Simulation summary

LDA predicts that NiAgCu6 (space group No. 10) (remark: doubtful: it includes the strain energy of another functional's geometry) has a formation energy of 0.1 eV per atom. PET-OMat-S (machine-learned potential) predicts that CaTaNO2 (space group No. 140) has a lowest optical phonon at the zone centre (negative if imaginary) of -166.0 cm⁻¹. HSE06 gives BaSrTi2O6 (space group P4/mmm) a calculated band gap of 3.2 eV. In experiments on Ba0.5Sr0.5TiO3 (alloy, Pm-3m), the optical gap is 3.96 eV (film). r2SCAN gives rock-salt TiC a density of states within about 0.2 eV of the Fermi level of 0.127 states/eV per atom. r2SCAN predicts that AlAsS2 (space group P2/c) (at 3 GPa) has a longest distance from As to its first shell of neighbours of 2.497 Å and a change in volume of -3.521 %. r2SCAN predicts that CsSbTe2 (space group No. 160) (+3.6% shear, axes [0001] and [11-20]) has an electron effective mass of 0.16 electron masses. BEEF-vdW predicts that Ca3Cu2Hg2P4 (space group No. 164) (remark: doubtful: the gap is so narrow that the bands may be inverted) has an electron effective mass of 0.09 electron masses. evGW0@r2SCAN gives YIn5AlN7 (space group No. 160) (+1% equibiaxial strain in (0001)) a calculated band gap of 1.2 eV. PBEsol gives Ru6CoNi3 (space group No. 99) (remark: doubtful) a magnetic moment of 0.1 μB per atom. AM05 gives BaGeAs2O8 (space group No. 12) a volume of 14 Å³ per atom. EAM (force field) predicts that Au3Cu2 (space group No. 164) (under uniaxial strain of +3.6% in the [11-20] direction, other dimensions fixed) has an energy relative to the unstrained cell of 7.586 meV/atom and a uniaxial stress, positive in tension of 4.026 GPa. LDA predicts that SrZrO3 (space group R3c) has a calculated smallest direct gap of 3.717 eV. HSE06 predicts that ordered In0.75Ga0.25As (space group No. 38) (+1.5% equibiaxial strain in (001)) has a calculated smallest direct gap of 0.355 eV, an energy relative to the unstrained cell of 5.231 meV/atom and a mean in-plane stress, positive in tension of 1.785 GPa. Experimentally, unstrained In0.75Ga0.25As (alloy, F-43m) has a band gap of 0.57 eV (12 K, band-to-band photoluminescence peak). PBEsol gives Mg2CdZnTe4 (space group No. 121) (+1% equibiaxial strain in (001)) a calculated band gap of 1.5 eV. HISS gives La3Cu2Zn4 (space group No. 12) (+2.4% shear, axes [100] and [010]) a calculated band gap of 0.0 eV. sX-LDA gives ZnGa2GeO6 (space group No. 146) a volume of 9 Å³ per atom. HSE06 predicts that zinc-blende BeS (+1.5% (111) biaxial strain, out-of-plane dimension fixed) has an electron effective mass of 0.36 electron masses. PBEsol+DMFT gives MnFe2Si (space group No. 225) a largest lasting moment of a d shell in the paramagnet of 2.698 μB and a largest instantaneous moment of a d shell of 3.037 μB. PET-MAD-S 1.6 (machine-learned potential) gives PbCdSn2Se4 (space group No. 66) a bulk modulus of 52 GPa. EV93 gives CaK2I4 (space group C2/m) (on the lattice of CaTl2I4) (remark: doubtful) an electron effective mass of 0.84 electron masses. PET-OMat-S (machine-learned potential) gives Hg4STe3 (space group P3m1) an elastic constant C44 of 11.86 GPa, a Poisson's ratio (Hill average) of 0.336, a longitudinal speed of sound in a polycrystal of 2.688 km/s, a transverse speed of sound in a polycrystal of 1.337 km/s and an elastic Debye temperature of 137.4 K. PET-OMat-S (machine-learned potential) predicts that BaAg2GeSi (space group No. 107) (remark: without LO-TO splitting) has a highest zone-center phonon of 282 cm⁻¹. r2SCAN gives SrZrIrAl (space group No. 216) a hole mass (harmonic mean over directions) of 0.365 m_e, a shear modulus (Hill average) of 20.58 GPa, a Young's modulus (Hill average) of 58.23 GPa, an elastic constant C11 of 170.8 GPa and an elastic constant C12 of 84.97 GPa. PET-MAD-S 1.6 (machine-learned potential) gives SbSc3S4Te2 (space group No. 8) (remark: without LO-TO splitting) a highest zone-center phonon of 371 cm⁻¹. PBEsol predicts that ZrIr2Co (space group No. 123) (-1.2% equibiaxial strain in (100)) (remark: doubtful: the average over energy may be far from the value at the Fermi level itself, and can even change the other way) has a density of states within about 0.2 eV of the Fermi level of 0.892 states/eV per atom. PET-OMat-S (machine-learned potential) predicts that TaNbW2Co8 (space group No. 156) ([1-100] axis strained uniaxially by -3%) has an energy relative to the unstrained cell of 11.39 meV/atom and a uniaxial stress, positive in tension of -10.09 GPa. HSE06 predicts that Ni2GeS4 (space group No. 227) (+1.5% equibiaxial strain in (001)) (remark: doubtful: the cells may differ in a second way, such as a distortion that only some of them made, so their differences needn't come from the stated change) has a density of states within about 0.4 eV of the Fermi level of 0.435 states/eV per atom, an energy relative to the unstrained cell of -12.80 meV/atom and a mean in-plane stress, positive in tension of -4.820 GPa. PET-OMat-S (machine-learned potential) predicts that Cd6TeSe5 (space group No. 1) has a volume of 27 Å³ per atom. SevenNet-0 (machine-learned potential) gives Pb2SiS4 (space group No. 40) (remark: without LO-TO splitting) a highest zone-center phonon of 484 cm⁻¹. HLE16 gives K3SbO4 (space group No. 44) an electron effective mass of 0.81 electron masses. HSE06 predicts that RbCuC2 (space group P42/mmc) has a calculated smallest direct gap of 3.280 eV. M06-2X predicts that C6H8Br2N2Ni (space group P2/c) (on the lattice of C6H8Cl2N2Ni) has a calculated band gap of 7.1 eV.